Mg3Ta2N4 in P21/m (no spin) was studied in r²SCAN, where its density equals 7.85 g/cc, its crystal binding energy relative to isolated atoms equals 5.64 eV atom⁻¹ and its Fermi-level density of states equals 0.104 per eV per atom.
Within r2SCAN+U+rVV10, the (021) face of Cl6 Fe1 W1 in Pmma, No. 51 (remark: perhaps lowered by a distortion) is found to have an E_surf of 0.13 J m-2.
The (10-17) face of Al1 Fe1 O6 Rh2 in R3, No. 146 was studied in r2SCAN+U, where its E_surf equals 1.57 J m-2.
Ga1 In1 Ni2 O5 in P1, No. 1 was studied in r2SCAN+U (remark: the magnetic order is undecided), where its magnetic moment per atom equals 0.00 μB/atom.
Within r²SCAN, As2 Ca1 Se4 in P2₁/c, No. 14 is found to have an atomic volume of 29.7 Å^3/atom.
Within r²SCAN, F3 Ga1 Zn1 in R-3c, No. 167 is found to have a formation enthalpy of -2.14 eV atom⁻¹.
MoN in Cmc21 was studied in r²SCAN, where its atomic volume equals 10.1 Å^3/atom. Measurements on MoN (P63mc) find a volume of 10.01 Å³/atom (diffraction).
Within r²SCAN, Al2 Be1 Li1 Sb3 in P6₃, No. 173 is found to have a bulk modulus K of 54 GPa.
Within r²SCAN, Ba2 Cu1 Te3 in P2₁/c, No. 14 is found to have a density of 5.51 g/cc, a ΔE vs. competing phases of 23 meV/atom, a crystal binding energy relative to isolated atoms of 3.88 eV atom⁻¹ and a Fermi-level density of states of 0.18 per eV per atom.
Within r2SCAN+rVV10, Bi2 Cd1 Mg2 in P2₁/m, No. 11 is found to have an atomic volume of 27.8 Å^3/atom.
Within r²SCAN, Au3 Bi2 Cs3 in P2₁/m, No. 11 is found to have an atomic volume of 41.7 Å^3/atom.
Within r²SCAN, Mg1 Si5 in Pbcm, No. 57 is found to have a density of 2.21 g/cc, a ΔE vs. competing phases of 90 meV/atom, a crystal binding energy relative to isolated atoms of 4.14 eV atom⁻¹ and a Fermi-level density of states of 0.05 per eV per atom.
Within r²SCAN, the (10-13) surface of BaZnGe in P63/mmc is found to have a work function Φ of 2.64 eV.
Within r²SCAN, Cu4 O3 Zn1 in P6₃/mmc, No. 194 is found to have a formation enthalpy of -0.58 eV atom⁻¹.
Fe2 Ga1 O6 V1 in R3, No. 146 was studied in r2SCAN+U, where its largest atomic magnetic moment equals 3.94 μB, its net magnetization equals 0.93 T and its energy of the lowest non-ferromagnetic order relative to the ferromagnetic state equals -118 meV per magnetic atom.
IrTe3 in P-31m was studied in r2SCAN+rVV10, where its density equals 8.70 g/cc, its crystal binding energy relative to isolated atoms equals 4.01 eV atom⁻¹ and its Fermi-level density of states equals 0.089 per eV per atom. In experiments on IrTe3 (phase not stated), the density is 9.5 g/cm³ (298 K).
Within r²SCAN, Li5Mg3GeN5 in P1 is found to have a density of 2.91 g/cc, a ΔE vs. competing phases of 35 meV/atom and a crystal binding energy relative to isolated atoms of 3.61 eV atom⁻¹.
NaGaSn7 in P-43m was studied in r2SCAN+rVV10, where its magnetic moment per atom equals 0.00 μB/atom.
The (013) face of N3 Nb2 in Pnma, No. 62 was studied in r²SCAN, where its E_surf equals 1.52 J m-2.
Within r²SCAN, F2 K2 O5 Sr1 Tc2 in I4/mmm, No. 139 is found to have an atomic volume of 13.8 Å^3/atom.
The (110) face of La1 N1 O2 Ti1 in Pna2₁, No. 33 was studied in r²SCAN, where its E_surf equals 1.58 J m-2.
Within HSEsol, Be1 Cs1 F1 O4 S1 in P2₁3, No. 198 is found to have a calculated lowest direct bandgap of 8.28 eV, a density of 3.48 g/cc and a ΔE vs. competing phases of -37 meV/atom.
Within r²SCAN, the (100) face of Cu4 Se4 V1 in P-43m, No. 215 is found to have an E_surf of 0.38 J m-2.
Li3 Te2 in C2/m, No. 12 was studied in r²SCAN, where its calculated VBM–CBM gap equals 1.67 eV.